Simulation summary

DyYFe₄ intermetallic (F4̄3m) by r2SCAN -> crystal density 7.99 g/cm³, electronic density of states at the Fermi level N(EF) 1.01 per eV per atom
TiW₇ intermetallic (Im3̄m) by r2SCAN -> volume 16 Å3/atom
SrGaP (strontium gallium phosphide) (P4/nmm) by r2SCAN -> crystal density 3.83 g/cm³, energy relative to competing phases 150 meV/atom, atomization energy per atom 3.48 eV atom⁻¹, electronic density of states at the Fermi level N(EF) 0.16 per eV per atom
V2C (P-3m1) by r²SCAN+rVV10 -> crystal density 5.90 g/cm³, energy relative to competing phases 11 meV/atom, atomization energy per atom 6.44 eV atom⁻¹, electronic density of states at the Fermi level N(EF) 0.35 per eV per atom; vs measured: density 5.75 g/cm³ (Mo2C type, x-ray)
Cs₃Bi₇Se₁₂ (cesium bismuth selenide) (Cm) by r²SCAN+rVV10 -> volume 33 Å3/atom; vs measured: volume 33.29 Å³/atom (293 K, diffraction)
CuAuS (Cmcm) by r2SCAN -> crystal density 7.86 g/cm³, atomization energy per atom 3.58 eV atom⁻¹
ZnSc4N3 (P63/mmc) by r2SCAN -> B0 138 GPa
Zr2GeTe (R3m) by r²SCAN+rVV10 -> crystal density 7.08 g/cm³, energy relative to competing phases 19 meV/atom, atomization energy per atom 5.62 eV atom⁻¹, electronic density of states at the Fermi level N(EF) 0.10 per eV per atom